{"formula": "Au2Al", "sg": "Fm-3m", "xc": "HSE06", "volume per atom [Å3/atom]": 18.5}
{"formula": "In2Al4Se3S3", "sg": "Cm", "xc": "HSE06+D3(BJ)", "arithmetic mean of the Voigt and Reuss shear moduli [GPa]": 17.10, "E_Hill [GPa]": 43.47, "highest Γ-point phonon frequency of the simulation cell [cm⁻¹]": 475.5, "mixing energy relative to InAl2S3 and InAl2Se3 in the C2/m structure [meV/atom]": -5.558, "Poisson's ratio (Hill)": 0.271}
{"formula": "Mg4S3Te", "sg": "Cm", "xc": "PBEsol", "average electron effective mass [m₀]": 0.25}
{"formula": "Ag2Cu3Ge", "sg": "R-3m", "xc": "PBEsol", "density of states N(E) averaged over approximately E_F ± 0.2 eV [states/eV per atom]": 0.313, "unscreened plasma energy averaged over polarisation directions [eV]": 6.322, "Drude ħω_p (ab-plane component) [eV]": 5.799, "c-axis Drude plasma frequency [eV]": 7.255, "orientation-averaged ρλ product [10⁻¹⁶ Ω m²]": 10.53, "ρλ figure of merit for basal-plane transport [10⁻¹⁶ Ω m²]": 12.60}
{"formula": "CoSnF6", "sg": "R-3", "xc": "r2SCAN", "volume per atom [Å3/atom]": 13.3, "experimental value": "volume 13.65 Å³/atom (diffraction)"}
{"formula": "LaAuGa6", "sg": "P4/mmm", "case": "-2% biaxial strain in the (100) plane", "xc": "PBEsol", "density of states N(E) averaged over approximately E_F ± 0.2 eV [states/eV per atom]": 0.255, "half-trace of the in-plane stress tensor (compression negative) [GPa]": -3.025}
{"formula": "MgCd2Zn2O5", "sg": "Imm2", "xc": "PBEsol", "calculated bandgap energy [eV]": 0.33}
{"formula": "Ir2Cu3", "sg": "C2/m", "xc": "r2SCAN", "cell parameter a [Å]": 4.615, "lattice parameter b [Å]": 2.663, "cell parameter along the c axis [Å]": 10.58, "calculated density [g/cm³]": 14.85, "mean nearest-neighbour distance [Å]": 2.562, "average distance from Cu to its 12 nearest neighbors [Å]": 2.609}
{"formula": "MgAg2Sn", "sg": "P4/mmm", "xc": "rSCAN", "remark": "doubtful", "⟨v_F⟩ [10⁵ m/s]": 10.57}
{"formula": "HfSi2GeO8", "sg": "Cmmm", "xc": "PET-OMAD-S (machine-learned potential)", "bulk modulus K [GPa]": 253}
{"formula": "ZrTi2S2Se4", "sg": "P3m1", "case": "fixed ZrSn2S2Se4 cell", "xc": "r²SCAN+D3(BJ)", "remark": "without LO-TO splitting", "highest-frequency Γ mode without LO–TO splitting [cm⁻¹]": 315}
{"formula": "SnGe", "sg": "P-6m2", "xc": "HSE06", "volume per atom [Å3/atom]": 28.8}
{"formula": "Ge", "sg": "P43212", "case": "-1.5% biaxial strain in the (001) plane", "xc": "WC", "calculated bandgap energy [eV]": 0.49}
{"formula": "Cs2LiBiBr6", "sg": "Fm-3m", "xc": "LDA", "calculated smallest valence-to-conduction band gap at the same k-point [eV]": 3.161}
{"formula": "trigonal Se", "sg": "P3_121", "xc": "r²SCAN+D4", "calculated bandgap energy [eV]": 1.14, "experimental value": "band gap 1.8 eV (0 K)"}
{"formula": "delta′-Ti2N", "sg": "I41/amd", "case": "+2% biaxial strain in the (001) plane", "xc": "AM05", "density of states N(E) averaged over approximately E_F ± 0.2 eV [states/eV per atom]": 0.473}